Calculated properties

GGA-PBE run on InScSe3 (P63/mmc) finished: formation energy per atom = -0.97 eV per atom
RPBE run on In2GaAlO6 (R3), at 6 GPa finished: hole effective mass (harmonic mean over directions) = 1.999 m_0
GGA-PBEsol run on Ruddlesden–Popper Li2Nb2O7Sr (#139), (001) in-plane biaxial strain of -1.5% (remark: doubtful: the differences between the cells may be largely numerical noise or rounding) finished: hole effective mass (harmonic mean over directions) = 1.624 m_0
PW91 run on hafnium zirconium molybdenum oxide (HfZrMo2O8) (#10) finished: total magnetic moment per atom = 0.33 μ_B/atom
PBE0@PBE run on ClCsO3 (#62) finished: theoretical bandgap = 8.03 eV
GGA-PBEsol run on IKPtS6 (#149), (10-10) in-plane biaxial strain of -0.75% finished: average volume per atom = 26.6 A^3/atom
rev-vdW-DF2 run on molybdenum vanadium sulfide (MoVS4) (#187) finished: formation energy per atom = -1.04 eV per atom
r²SCAN run on LaLuO7Si2 (#5) finished: average electron effective mass = 0.56 m_0
GW (G0W0 from LDA) run on Br3IMg2 (#156), at a pressure of 2 GPa finished: theoretical bandgap = 4.73 eV
PBE0 run on C5Si4Sn (#119), +1.5% biaxial strain in (001), no Poisson relaxation finished: theoretical direct gap Eg,dir = 2.821 eV
HSE06@PBE run on cadmium tin oxide (CdSnO2) (#99) finished: theoretical bandgap = 1.05 eV
r²SCAN run on Hf3Nb5C2N6 (Amm2) finished: largest N–ligand distance in the first coordination shell = 2.352 Å
GFN1-xTB (tight binding) run on gallium aluminum phosphide (GaAl4P5) (#160), (0001) in-plane biaxial strain of +1% finished: average volume per atom = 22.0 A^3/atom
rSCAN run on Li3S4Sb (#217) finished: average volume per atom = 20.1 A^3/atom
HSE06 run on Al2AsP (#115), sheared by +3% between the [001] and [110] axes finished: theoretical direct gap Eg,dir = 2.156 eV
GGA-PBEsol run on ClLi4P (#166), +2% biaxial strain in (0001), no Poisson relaxation finished: average electron effective mass = 0.31 m_0
MEAM (force field) run on L12 Ni3Mn (Pm-3m), -0.5% biaxial strain in the (111) plane finished: E(ε) − E(0) = 0.589 meV/atom, average of the two in-plane principal stresses (tension taken as positive) = -1.692 GPa
TPSS run on MnP-type PtSi, (001) in-plane biaxial strain of -3.6% finished: DOS near EF (about ±0.2 eV) = 0.271 states/eV per atom
GW (G0W0 from PBE) run on B2 ClCs, (111) in-plane biaxial strain of -0.75% finished: theoretical bandgap = 7.95 eV [experiment: unstrained ClCs (Pm-3m): band gap = 8.3 eV]
rigid-ion Morse (force field) run on GeO8Zr3 (#65) finished: arithmetic mean of the Voigt and Reuss shear moduli = 126.6 GPa, VRH Young's modulus = 327.6 GPa, Poisson's ratio (Hill) = 0.294, polycrystalline longitudinal sound velocity = 8.871 km/s, aggregate shear-wave velocity VS = 4.791 km/s, θD from elastic constants = 697.3 K
GGA-PBE run on barium lead tin oxide (Ba3PbSn4O12) (#25) (remark: doubtful) finished: hole effective mass (harmonic mean over directions) = 2.119 m_0
GGA-PBEsol run on wurtzite BeSe (P63mc) finished: ΔE relative to the ZB phase = 5.28 meV/atom
GGA-PBEsol run on lanthanum iron aluminum oxide (La2FeAlO6) (#123) finished: average volume per atom = 10.9 A^3/atom
MACE-MPA-0 (machine-learned potential) run on intermetallic Ni3Fe (#166), under uniaxial strain of +1% in the [11-20] direction finished: average volume per atom = 11.2 A^3/atom [experiment: unstrained Ni3Fe (Pm-3m): volume = 11.14 Å³/atom (diffraction)]